Within r2SCAN, Mg3PN [Pnma] is found to have a magnetic moment per atom of 0.00 μ_B/atom. Within r2SCAN, LaY3Hf2Ta2N10(1 0 0) [Amm2] is found to have a VBM depth below vacuum of 3.55 eV. Within r2SCAN, tetragonal perovskite PbVO3(2 1 2) (remark: may be polar) is found to have a surface energy σ of 0.74 J/m². LiMgMnIn13GaAs16 [C2] was studied in r²SCAN+rVV10, where its cell volume per atom equals 26.7 Å^3/atom. BeAl2O4 (beryllium aluminium oxide) [P-3m1] was studied in DD-RSH-CAM, where its calculated energy gap equals 10.40 eV. Experiment gives BeAl2O4 (Pnma) a band gap of 9.0 eV (approximate value). Ta3Au [R-3m] was studied in r2SCAN, where its magnetic moment per atom equals 0.00 μ_B/atom. Cd4TeS3 [R3m] was studied in r²SCAN+rVV10, where its formation energy per atom equals -0.68 eV/atom. La2Pd2S [P-3m1] was studied in r2SCAN, where its magnetic moment per atom equals 0.00 μ_B/atom. Within r2SCAN, Pt4B [P-3m1] (remark: the magnetic order is undecided) is found to have a maximum local magnetic moment of 0.40 μ_B, a magnetic polarization J of 0.10 T, an abs((N_↑ − N_↓)/(N_↑ + N_↓)) at E_F of 10 % and a FM stabilisation energy against the most favourable competing order of 0.0 meV per magnetic atom. Within HSE06, Cu2GeSeS2 [Imm2] is found to have a formation energy per atom of -0.42 eV/atom. Within r²SCAN+rVV10, HgSc2F6 [Fd-3m] is found to have a B_0 of 55 GPa. Within r2SCAN, Nb10ZnAl4(1 0 -1) [P2/m] is found to have a surface energy σ of 2.39 J/m². Within HSE06+D3, GeAs2Se4 [R-3m] is found to have a calculated lowest direct bandgap of 0.71 eV, a calculated band gap with SOC of 0.65 eV, a ρ_calc of 5.93 g cm⁻³ and a ΔE vs. competing phases of 56 meV/atom. CaTh(PO4)2 (calcium thorium phosphate) [Pnma] was studied in an estimate of Ce³⁺'s light (r²SCAN+U ΔSCF and a learned potential's force constants, scaled to measurement), where its est. Ce(III) 5d-to-4f transition energy in emission equals 3.98 eV. Mg3Ni2(0 1 0) [Cmmm] (NM calculation) was studied in r2SCAN, where its workfunction equals 3.16 eV. Ge2SiO6 [Ibam] was studied in HSE06, where its magnetic moment per atom equals 0.00 μ_B/atom. Within HSE06, Ca2AgAsSe [P6_3/mmc] is found to have a calculated energy gap of 0.97 eV. Ca10FeMo9O40 [I-4] was studied in r²SCAN+U (remark: the magnetic order is undecided), where its maximum local magnetic moment equals 1.48 μ_B, its magnetic polarization J equals 0.03 T and its FM stabilisation energy against the most favourable competing order equals 0.0 meV per magnetic atom. HfTa2B2C2 [P-6m2] was studied in r2SCAN, where its G equals 215 GPa and its Young's modulus (Y) equals 522 GPa. Within r2SCAN, Si2BC2P(3 1 0) [Cmc2_1] is found to have a surface energy σ of 2.09 J/m². Sr3InN3 [P6_3/m] was studied in r2SCAN, where its cell volume per atom equals 20.4 Å^3/atom. Within r2SCAN, rock-salt MgSe [Fm-3m] is found to have a formation energy per atom of -1.46 eV/atom. In the lab, it shows a formation enthalpy of -272 kJ/mol, or -1.41 eV/atom (NaCl type (B1), 298 K). wülfingite (zinc dihydroxide) was studied in r2SCAN, where its magnetic moment per atom equals 0.00 μ_B/atom. Within r2SCAN, Cs4Na2La2H3F9(1 1 0) [Pm-3m] is found to have a surface energy σ of 0.31 J/m². Ga5Ti6O16(0001) [R-3m] was studied in r2SCAN, where its workfunction equals 4.73 eV. Within the study of doping limits (r²SCAN, against HSE06's band edges), Ba3PtO4 [Pmm2] is found to have a p-type pinning energy relative to the VBM of -0.59 eV and an E_C − E_F at the n-type doping limit of 0.32 eV. Within r2SCAN, Cs2Ga2O(BO3)2 [C222_1] is found to have a cell volume per atom of 19.3 Å^3/atom. Measurements on Cs2Ga2O(BO3)2 (P21/c) find a volume of 16.25 Å³/atom (295 K, diffraction). BeO (beryllium monoxide) [Fm-3m] was studied in G0W0 with the Bethe-Salpeter equation (from r²SCAN) (remark: estimated for the indirect exciton, with the direct one at 11.36 eV), where its calculated optical band gap (G0W0-BSE) equals 11.08 eV. When BeO (P63mc) is measured, the band gap is 10.6 eV. MoFeP [Pnma] was studied in r2SCAN, where its cell volume per atom equals 11.9 Å^3/atom. Rb4ZnTe5 [C2/c] was studied in r²SCAN+rVV10, where its formation energy per atom equals -0.92 eV/atom. The (221) surface of Ni2B [Cmce] (no spin) was studied in r2SCAN, where its workfunction equals 5.17 eV. Within r²SCAN+rVV10, ReBr4 (rhenium(IV) bromide) [C2/m] is found to have a G of 12 GPa and a Young's modulus (Y) of 31 GPa.